DFT results

Within TPSS, In3BN2P2 (space group P3m1) ((0001) plane strained biaxially by -2.4%) is found to have a calculated band gap Eg of 0.00 eV.
A sheet of InSnSbTe4 was studied in revTPSS (remark: doubtful), where its ionization potential (IP) equals 5.19 eV.
C22H12N2O2S (space group P-1) was studied in AK13 (remark: doubtful), where its CBM effective mass equals 8.54 m0.
CoK5SeO2 (space group P4/mmm) was studied in DFT (PBEsol), where its C44 equals 9.42 GPa, its largest local spin magnetic moment μ_spin equals 1.723 μB, its νH equals 0.287, its longitudinal sound velocity vl (polycrystalline) equals 4.139 km/s, its polycrystalline shear wave velocity equals 2.262 km/s and its θD^el equals 251.0 K.
Within vdW-DF-cx, SnAuSb (space group F-43m) is found to have an enthalpy of formation of 0.03 eV atom⁻¹.
Within DFT (PBEsol), Tl5Ir2Ba (space group Immm) is found to have a mean density of states in a window of roughly ±0.2 eV centred on EF of 0.477 states/eV per atom.
Within rVV10, HfBi (space group P63/mmc) is found to have an enthalpy of formation of 0.09 eV atom⁻¹.
Within PET-OMat-S (machine-learned potential), Au2V (space group Cmcm) (ε_[100] = -3%, uniaxial) (remark: doubtful) is found to have a V/N of 16.6 Å³ per atom. In the lab, unstrained Au2V (Cmcm) shows a volume of 15.93 Å³/atom (diffraction).
MgCd3S3Te (space group Amm2) was studied in r2SCAN meta-GGA, where its spectral reflectance at 589 nm equals 26.69 %, its RI at 589 nm equals 3.122, its k at 589 nm equals 0.209, its RI at 193 nm equals 1.788 and its k at 193 nm equals 2.026.
In3Ti5 (space group Cmmm) was studied in HSE06 hybrid DFT, where its bulk modulus equals 110 GPa.
Nb2SSeTe2 (space group P3m1) ((0001) plane strained biaxially by +1%) was studied in r2SCAN+rVV10, where its mean density of states in a window of roughly ±0.4 eV centred on EF equals 0.727 states/eV per atom, its energy relative to the unstrained structure equals 2.704 meV per atom and its mean biaxial stress (tension positive) equals 1.657 GPa.
Within HSE06+D3, C13H16Ru (space group P212121) (at 4 GPa) (remark: doubtful) is found to have a directionally averaged hole effective mass (harmonic mean) of 5.820 m0.
CaNaSbCl6 (space group P312) was studied in DFT (PBEsol), where its enthalpy of formation equals -1.64 eV atom⁻¹.
Within PET-OMat-S (machine-learned potential), Mg2ScZn (space group I4/mmm) (remark: without LO-TO splitting) is found to have a highest Γ-point phonon frequency of 242 cm^-1.
Pb2SeTe (space group R-3m) was studied in GFN1-xTB (tight binding), where its relative energy vs. Imma ordering equals -28.11 meV per atom.
Ni6BBi2 (space group Fm-3m) (-1% uniaxial strain along [110]) was studied in DFT (PBEsol), where its mean density of states in a window of roughly ±0.2 eV centred on EF equals 0.885 states/eV per atom, its energy relative to the unstrained structure equals 0.181 meV per atom and its applied uniaxial stress (σ > 0 for tension) equals -0.572 GPa.
Within r2SCAN meta-GGA, Co2B (space group I4/mcm) (external pressure of 2.5 GPa) is found to have a mean density of states in a window of roughly ±0.2 eV centred on EF of 0.483 states/eV per atom, a degree of spin polarisation around EF of -51.25 % and a largest local spin magnetic moment μ_spin of 1.428 μB. In experiments on Co2B (I4/mcm) at ambient pressure, the ordered moment is 0.81 μB (single crystal, for Co, magnetometry).
NiCoGe2Si2 (space group R3m) was studied in WC, where its mean density of states in a window of roughly ±0.2 eV centred on EF equals 0.229 states/eV per atom.
NiMgPI (space group Pmm2) was studied in DFT (PBEsol), where its V/N equals 23.7 Å³ per atom.
C6H3I3 (space group P2_12_12_1) (external pressure of 3 GPa) was studied in r2SCAN meta-GGA, where its CBM effective mass equals 1.26 m0.
Within GW (G0W0 from r2SCAN), CdCuTlS2 (space group P2/c) is found to have a calculated smallest direct gap of 2.478 eV.
TiTaNbHfC4 (space group P-1) ((100) plane strained biaxially by -2.4%) was studied in HSE06 hybrid DFT, where its calculated band gap Eg equals 0.00 eV.
Zr2C (space group P-3m1) was studied in r2SCAN meta-GGA, where its a equals 3.331 Å, its lattice constant c equals 5.452 Å, its density equals 6.164 g/cc and its average nearest-neighbor distance ⟨dNN⟩ equals 2.303 Å.
Within DFT (PBEsol), ZnRh2Fe (space group P4/mmm) is found to have a lowest zone-center optical phonon frequency (negative if imaginary) of 148.5 cm^-1.
Ga5Al3TeSe7 (space group P3m1) was studied in SCAN, where its calculated smallest direct gap equals 0.862 eV.
W5RuNi2 (space group P-4m2) was studied in PET-OMat-S (machine-learned potential), where its VRH shear modulus G equals 104.5 GPa, its E_VRH equals 278.2 GPa, its C11 equals 535.7 GPa, its C12 equals 129.8 GPa, its C13 equals 153.7 GPa and its C33 equals 520.2 GPa.
Within DFT (PBEsol), In6P2AsSb3 (space group P3m1) is found to have a lowest zone-center optical phonon frequency (negative if imaginary) of 22.78 cm^-1.
Within DFT (PBEsol), PbAu2 (space group Fm-3m) is found to have a V/N of 23.8 Å³ per atom. In experiments on PbAu2 (Fd-3m), the volume is 20.75 Å³/atom (diffraction).
Au4Mn (space group C2/m) was studied in DFT (PBEsol) (remark: not the ground state), where its mean density of states in a window of roughly ±0.4 eV centred on EF equals 0.393 states/eV per atom and its largest local spin magnetic moment μ_spin equals 3.918 μB. Experiment gives Au4Mn (I4/m) an ordered moment of 4.15 μB (for Mn, ordered alloy).
Pt4MoTa (space group Pmmm) was studied in MACE-MPA-0 (machine-learned potential) (remark: without LO-TO splitting), where its highest Γ-point phonon frequency equals 169 cm^-1.
Na2CsSbSe4 (space group I-42m) (uniaxially strained by +1.6% along [100], zero transverse strain) was studied in DD-r2SCANH, where its calculated smallest direct gap equals 3.458 eV.
Within DFT (PBEsol), AlGaInSb3 (space group Cm) is found to have a calculated band gap Eg of 0.00 eV.